First-principles data

Task: estimate the LDA result for Cs2La2ZnCdS6 (Amm2, orthorhombic) (remark: doubtful: it includes the strain energy of another functional's geometry).
Answer: enthalpy of formation -1.58 eV per atom

Q: What does LDA give for the Ti-Nb-Ir compound TiNb2Ir9 (P-3m1, trigonal)?
A: The enthalpy of formation is -0.67 eV per atom.

Task: estimate the MACE-MPA-0 (machine-learned potential) result for the Al-Ga compound Al5Ga (Cmmm, orthorhombic).
Answer: enthalpy of formation 0.01 eV per atom

Task: estimate the PBEsol result for the Mg-Sn compound MgSn2 (C2/c, monoclinic).
Answer: enthalpy of formation -0.10 eV per atom

Q: What does LDA give for Mg2BiS (magnesium bismuth sulfide) (R-3m, rhombohedral)?
A: The enthalpy of formation is -0.84 eV per atom.

Task: estimate the SCAN result for MgHgZn2O4 (magnesium mercury zinc oxide) (Pmm2, orthorhombic) (remark: doubtful: it includes the strain energy of another functional's geometry).
Answer: enthalpy of formation -1.60 eV per atom

Q: What does rVV10 give for Ca2PdCuP2 (P-6m2)?
A: The enthalpy of formation is -0.94 eV per atom.

Task: estimate the PBEsol result for InAl2NSb2 (Imm2, orthorhombic).
Answer: enthalpy of formation -0.20 eV per atom

Task: estimate the PBEsol result for K2CdCl2Br2 (I4/mmm).
Answer: enthalpy of formation -1.56 eV per atom

Task: estimate the HSE06 result for In3GaP3Sb (Cm).
Answer: enthalpy of formation -0.27 eV per atom

Q: What does MACE-MPA-0 (machine-learned potential) give for LiBSe2 (I-42d, tetragonal)?
A: The enthalpy of formation is -0.55 eV per atom.

Q: What does PBEsol give for Rh2CuV (Fm-3m)?
A: The enthalpy of formation is -0.27 eV per atom.

In experiments on IrGe (Pnma), the formation enthalpy is -66.21 kJ/mol (direct synthesis calorimetry).
Q: What does LDA give for IrGe (iridium germanide) (Pnma, orthorhombic) (remark: doubtful: it includes the strain energy of another functional's geometry)?
A: The enthalpy of formation is -0.26 eV per atom.

Task: estimate the PET-MAD-S 1.6 (machine-learned potential) result for Cd3Zn2S4Te (R3m, rhombohedral).
Answer: enthalpy of formation -0.80 eV per atom

Task: estimate the LDA result for Ca3PBr3 (Pm-3m, cubic).
Answer: enthalpy of formation -2.19 eV per atom

In experiments on Ag3Sn (Pmmn), the formation enthalpy is -18.76 kJ/mol (298.15 K, solid-state EMF at 327-427 K).
Q: What does rev-vdW-DF2 give for ε-Ag3Sn (remark: doubtful: it includes the strain energy of another functional's geometry)?
A: The enthalpy of formation is -0.02 eV per atom.

Q: What does OFR2 give for Y3C (R-3m)?
A: The enthalpy of formation is -0.27 eV per atom.

Task: estimate the PET-MAD-S 1.6 (machine-learned potential) result for GaAlB2P4 (Cm, monoclinic).
Answer: enthalpy of formation -0.37 eV per atom

Q: What does PBEsol give for GeSn4SeTe4 (I4mm, tetragonal)?
A: The enthalpy of formation is -0.26 eV per atom.

Task: estimate the PBEsol result for CuAl2Se3Cl (Cm, monoclinic).
Answer: enthalpy of formation -0.80 eV per atom

Task: estimate the HSE06 result for Pt2Fe5Pd (I4/mmm) (remark: doubtful: it relaxed to a cell whose proportions differ from the given one's by over 8%).
Answer: enthalpy of formation -0.39 eV per atom

Q: What does LDA give for CuScTe2 (copper scandium telluride) (I-42d, tetragonal) (remark: doubtful: it includes the strain energy of another functional's geometry)?
A: The enthalpy of formation is -0.53 eV per atom.

Q: What does LDA give for Sn3Cd2HgTe6 (tin cadmium mercury telluride) (P3m1, trigonal) (remark: doubtful: it includes the strain energy of another functional's geometry)?
A: The enthalpy of formation is -0.07 eV per atom.

Q: What does RPA@PBEsol give for XA-type Fe2CoSi (remark: doubtful: it includes the strain energy of another functional's geometry)?
A: The enthalpy of formation is -0.30 eV per atom.